First-principles data

formula & symmetry & system & method & result & experiment \\
\hline
palladium copper silver antimonide (Pd3CuAgSb) & Pmmm & superlattice period 1 + 1 & PET-MAD-S 1.6 (machine-learned potential) & polycrystalline shear modulus in the Voigt-Reuss-Hill approximation 40.52 GPa; isotropic Young's modulus in the Voigt–Reuss–Hill (VRH) scheme 109.6 GPa; Hill-averaged Poisson ratio 0.352; v_L (polycrystal) 4.077 km s⁻¹; polycrystalline transverse sound velocity 1.946 km s⁻¹; Θ_D (elastic) 259.5 K & - \\
manganese ruthenium arsenide (MnRuAs4) & P2/m & - & PET-OMat-S (machine-learned potential) & K_0 135 GPa & - \\
Mg4SSe3 & I-42m & - & GLLB-SC & CBM effective mass 0.26 m₀ & - \\
SrCaCo4Ga4 intermetallic & P2/c & superlattice period 2 + 2 & DFT-PBEsol & average volume per atom 17.2 Å^3/atom & - \\
Ti2ZnO & Cmcm & - & PBEsol+DMFT & calculated E_g 0.00 eV & - \\
YRu3Ni2 intermetallic & P6/mmm & - & DFT (r2SCAN) & density of electronic states g(E) within roughly 0.4 eV on either side of the Fermi level 1.077 states/eV per atom & - \\
scheelite-type barium molybdate & - & - & hybrid DFT (HSE06) & crystallographic density D_x 4.887 g/cm³; average nearest-neighbor distance 1.928 angstrom; lattice parameter along the a axis 5.623 angstrom; c-axis lattice parameter 12.78 angstrom; mean bond length at the Mo site for 4-fold coordination 1.762 angstrom & density 4.87 g/cm³ (scheelite, X-ray density, X-ray diffraction), a = 5.608, c = 12.702 Å (tetragonal, solid-state reaction at 900 C for 15 h, powder XRD) \\
TaSe2 (tantalum diselenide) & - & 2D sheet, bilayer, parallel stacking, Se above subsurface Se & r2SCAN+rVV10 & density of electronic states g(E) within roughly 0.2 eV on either side of the Fermi level 0.548 states/eV per atom & - \\
lead tin selenide (Pb3SnSe4) & C2/m & - & DFT (r2SCAN) & heat of formation -0.61 eV per atom & - \\
Hf2Ta2WRu intermetallic & P4/mmm & superlattice period 1 + 1 & OFR2 & density of electronic states g(E) within roughly 0.4 eV on either side of the Fermi level 0.934 states/eV per atom & - \\
VMoNi4 intermetallic & Pmmm & superlattice period 1 + 1 & DFT-PBEsol & density of electronic states g(E) within roughly 0.4 eV on either side of the Fermi level 0.791 states/eV per atom; polycrystalline shear modulus in the Voigt-Reuss-Hill approximation 102.3 GPa; isotropic Young's modulus in the Voigt–Reuss–Hill (VRH) scheme 269.7 GPa; Hill-averaged Poisson ratio 0.319; v_L (polycrystal) 6.458 km s⁻¹; polycrystalline transverse sound velocity 3.330 km s⁻¹ & - \\
BSiGeAs & P-4 & 2 + 2 superlattice & hybrid DFT (HSE06) & heat of formation -0.03 eV per atom & - \\
Ti6TaNb intermetallic & Pmm2 & superlattice period 1 + 1 & DFT-PBEsol & calculated E_g 0.00 eV & - \\
zinc-blende ZnSe & F-43m & - & DFT-PBEsol & average volume per atom 22.4 Å^3/atom & volume 22.55 Å³/atom (diffraction) \\
Bi4Te2S & R-3m & - & HISS+SOC & calculated E_g 0.00 eV & - \\
CdZn2SeTe2 & C222 & - & DFT-PBEsol & calculated E_g 0.00 eV & - \\